Computed values

Formula & Space group & System & experiment & Functional & Result \\
\hline
α-quartz GeO2 & - & - & refractive index 1.695 (single crystal, at 589 nm, in the basal plane, polarizing microscope), refractive index 1.735 (at 589 nm, along c, polarizing microscope) & r²SCAN & n_o 1.708; refractive index for polarisation parallel to the c-axis 1.736 \\
MgSnN2 & #33 & holes & - & r2SCAN with spin–orbit coupling & S at carrier concentration 1e+18 cm⁻³ and T = 900 K 765 μV K⁻¹; S at carrier concentration 1e+19 cm⁻³ and T = 900 K 568 μV K⁻¹; S at carrier concentration 1e+20 cm⁻³ and T = 900 K 372 μV K⁻¹; S at carrier concentration 1e+21 cm⁻³ and T = 900 K 195 μV K⁻¹ \\
α-Zn3P2 & - & - & - & r²SCAN & one-dimensional rms displacement of Zn atoms at 298 K 0.135 Å; one-dimensional rms displacement of P atoms at 298 K 0.099 Å \\
Ca5(AsO4)3F & #2 & - & - & r²SCAN & ν of the strongest IR band 803 1/cm; maximum IR mode intensity 1061 km/mol; total infrared intensity 10714 km/mol; highest polar longitudinal optical phonon frequency 903 1/cm \\